DFT results

At the HSE06 level, Ta2CrIr (P4/mmm) (at 16 GPa) (remark: without LO-TO splitting) shows a highest phonon wavenumber at q = 0 (without LO–TO splitting) of 318 1/cm.

According to DD-RSH-CAM, monoclinic AuAgSr2O4 (C2/m, No. 12) has a calculated lowest direct bandgap of 2.360 eV.

At the r²SCAN+rVV10 level, tetragonal GaSb4P2As3 (I-4m2, No. 119) shows a formation energy of 0.22 eV atom⁻¹.

According to PBEsol, cubic gallium nitride (+3% (110) biaxial strain) has a V/N of 11.9 A^3/atom. Experiment gives unstrained GaN (P63mc) a volume of 11.52 Å³/atom (diffraction).

According to r2SCAN, hexagonal Zn4PtHf (P6/mmm, No. 191) has a V/N of 15.1 A^3/atom.

At the HSE06 level, tetragonal cadmium diphosphide (CdP2) (I4122, No. 98) (remark: doubtful: it includes the strain energy of another functional's geometry) shows a formation energy of -0.16 eV atom⁻¹.

At the PBEsol level, orthorhombic TiNaKRbOF5 (Imm2, No. 44) shows a calculated electronic band gap of 4.15 eV.

According to r2SCAN, orthorhombic ScLuS2BrCl (Pmm2, No. 25) has an electron effective mass m* of 1.53 m₀.